Computed values

1. MnCl2 [#12]: r2SCAN+rVV10 volume 22.5 A^3/atom
2. AlGa7PAs7 [#8]: MACE-MPA-0 (machine-learned potential) bulk modulus B0 72 GPa
3. H3TeCCl3 [#14]: PET-MAD-S 1.6+D3(BJ) (machine-learned potential) volume 18.8 A^3/atom; vs experimental value: volume = 18.84 Å³/atom (diffraction)
4. ordered Mg0.5Zn0.5O [#156], uniaxial [0001] strain of +3.6%: GW (G0W0 from PBE) calculated direct band gap 3.276 eV; vs experimental value: Mg0.5Zn0.5O (alloy, P63mc): band gap = 4.5 eV (film)
5. Ti2TaNbN4 [#10]: vdW-DF-cx density of states within about 0.2 eV of the Fermi energy 0.422 states/eV per atom
6. cubic perovskite AlBiO3 [#221], at p = 5 GPa: GGA-PBE (remark: doubtful) hole effective mass mh* harmonically averaged over directions 1.270 mₑ
7. monoclinic CoGe, +2.4% equibiaxial strain in (001), other strain components zero: DFT-LDA average distance from each atom to its closest neighbor 2.376 Å, shortest Co–neighbor distance in the first coordination shell 2.365 Å, d_max from Co to its first coordination shell 2.710 Å
8. sigma-Ta2Al: EAM (force field) volume 18.1 A^3/atom
9. CoAuSe4 [#14], (001) plane strained biaxially by +2%: GGA-PBE cell parameter a 6.637 Å, lattice constant b 6.134 Å, unit-cell parameter c 5.961 Å, ρ 7.841 g/cm^3, average distance from each atom to its closest neighbor 2.463 Å, shortest Au–neighbor distance in the first coordination shell 2.570 Å
10. cubic SnTe, (001) plane strained biaxially by -2%: GGA-PBEsol volume 29.9 A^3/atom; vs experimental value: unstrained SnTe (Fm-3m): volume = 31.45 Å³/atom (diffraction)
11. eta-AuSn4 [#68], with the lattice vectors of CuSn4: GGA-PBE average distance from each atom to its closest neighbor 2.862 Å, avg. NN distance at the Au site (8 neighbors) 2.875 Å
12. Co3Pd2 [#139], spin-paired calculation: GGA-PBE density of states within about 0.4 eV of the Fermi energy 2.319 states/eV per atom